DFT-PBEsol gives ilmenite-type ZnGeO3 (R-3) (at 4.5 GPa) a volume of 9.7 A^3/atom.
PET-OMat-S (machine-learned potential) predicts that lanthanum dititanate pyrochlore has a volume of 13.1 A^3/atom. Experimentally, La2Ti2O7 (P21) has a volume of 12.65 Å³/atom (diffraction).
DFT-r2SCAN predicts that GaAlBi2 (P3m1) has a volume of 32.2 A^3/atom.
DFT-PBE predicts that CaSrRu2O6 (Imm2) has a volume of 12.1 A^3/atom.
DFT-r2SCAN predicts that ordered Ta0.75Nb0.25C (C2/m, #12) ((001) plane strained biaxially by +3%) has a volume of 11.7 A^3/atom.
DFT-PBEsol gives cubic gadolinium oxide a volume of 15.4 A^3/atom. When Gd2O3 (Ia-3) is measured, the volume is 15.70 Å³/atom (diffraction).
PET-OMAD-S (machine-learned potential) predicts that Cu2Te (copper(I) telluride) (I41/amd, #141) has a volume of 19.8 A^3/atom.
optB86b-vdW gives body-centered cubic palladium a volume of 15.0 A^3/atom. Measurements on Pd (Fm-3m) find a volume of 14.75 Å³/atom (diffraction).
PET-MAD-S 1.6+D3(BJ) (machine-learned potential) gives Cs2AgInI6 (Fm-3m, #225) a volume of 40.7 A^3/atom.
DFT-PBE predicts that HfTaNb2N4 (C2/m, #12) has a volume of 11.1 A^3/atom.
rev-vdW-DF2 predicts that Mo2SeTe3 (P-6m2) (-2% biaxial strain in the (0001) plane) has a volume of 23.4 A^3/atom.
PET-OMAD-S (machine-learned potential) gives Mg2CdAsP (Pmm2, #25) a volume of 20.3 A^3/atom.
MACE-MPA-0 (machine-learned potential) predicts that La2NiZnO6 (R-3, #148) (ε_[0001] = +1.5%, uniaxial) has a volume of 12.0 A^3/atom.
RPBE predicts that Ga (Cmce) has a volume of 21.6 A^3/atom. When Ga (Cmce) is measured, the volume is 19.59 Å³/atom (diffraction).
PET-MAD-S 1.6 (machine-learned potential) predicts that InGaPAs (R3m) (-1.5% biaxial strain in the (0001) plane) has a volume of 23.7 A^3/atom.
DFT (LDA) gives BiSb (bismuth antimonide) (F-43m, #216) a volume of 42.5 A^3/atom.
rev-vdW-DF2 gives MoVS4 (P-6m2, #187) a volume of 17.4 A^3/atom.
MACE-MPA-0 (machine-learned potential) predicts that wurtzite boron phosphide (P63mc, #186) has a volume of 11.8 A^3/atom. In experiments on BP (F-43m), the volume is 11.68 Å³/atom (diffraction).
DFT-r2SCAN gives K2LiLuCl6 (R-3m, #166) a volume of 26.6 A^3/atom.
PBE+D3(BJ) gives TiReSe4 (P21/m, #11) a volume of 20.3 A^3/atom.
PET-OMAD-S (machine-learned potential) predicts that ordered AlP0.5As0.5 (P3m1, #156) (ε_[0001] = +2%, uniaxial) has a volume of 21.9 A^3/atom.
DFT-PBE predicts that Mg2HgZnO4 (P4mm) (P4mm order with 57% unlike pairs) has a volume of 11.8 A^3/atom.
PET-OMAD-S (machine-learned potential) gives In2GaAl4N7 (Imm2, #44) a volume of 11.9 A^3/atom.
PET-OMat-S+D3(BJ) (machine-learned potential) predicts that Ti2CO2 (I-4m2, #119) ((110) plane strained biaxially by -1.2%) has a volume of 11.9 A^3/atom.
DFT-PBEsol gives ordered Ba0.5Ca0.5NbO3 (P4/mmm, #123) (ε_[100] = +1.5%, uniaxial) a volume of 13.2 A^3/atom.
PET-OMAD-S (machine-learned potential) gives ZrSiC2 (P3m1, #156) (P3m1 ordered phase, 38% dissimilar pairs) a volume of 13.2 A^3/atom.
GFN1-xTB (tight binding) predicts that PbGe7 (P3m1, #156) has a volume of 26.2 A^3/atom.
r²SCAN+rVV10 gives GeBiSbS4 (R3m, #160) a volume of 23.9 A^3/atom.
PET-MAD-S 1.6 (machine-learned potential) predicts that BaCdBiF (P4/nmm) (+1% uniaxial strain along [001]) has a volume of 27.1 A^3/atom.
PBE+D3(BJ) gives WMoS2Se2 (P-6m2) (at 2 GPa) a volume of 17.9 A^3/atom.
CHGNet 0.3.0 (machine-learned potential) gives Sr2TiCoO6 (P4/mmm, #123) (ε_[001] = +3%, uniaxial) a volume of 12.0 A^3/atom.
PET-MAD-S 1.6 (machine-learned potential) predicts that K2WAgBr6 (Fm-3m) (at 4 GPa) has a volume of 27.9 A^3/atom.